Simulation summary

MgCN3H3 (space group P63/m) by HSE -> calculated band gap 5.24 eV
Hf(CN2)2 (space group Pbcn) by HSE -> calculated band gap 3.85 eV
Co8Rh15MoS32 (space group R-3m) by HSE -> calculated band gap 1.06 eV
N2S3O5 (space group P21/c) by r2SCAN+rVV10 -> calculated band gap 3.01 eV
YTa3N6 (space group P21/m) by HSE06 with spin-orbit coupling -> calculated band gap 0.97 eV
Sr3SiO5 (space group P4/ncc) by HSE -> calculated band gap 5.49 eV
Pb2WO5 (space group C2/m) by HSE -> calculated band gap 3.84 eV; vs observed: optical gap = 3.9 eV (at an unstated temperature, by ultraviolet and visible reflectance, on a powder)
PaC2 (protactinium dicarbide) (space group I4/mmm) by r²SCAN -> calculated band gap 0.00 eV
SrIr2Zn9 (space group I41/amd) by r²SCAN -> calculated band gap 0.00 eV
cubic dysprosium oxide by HSE (remark: 4f levels left out) -> calculated band gap 5.48 eV; vs observed: band gap = 4.9 eV
CaPdZn (space group Pnma) by r²SCAN -> calculated band gap 0.00 eV
Y2Si3O3N4 (space group P21) by HSE -> calculated band gap 4.62 eV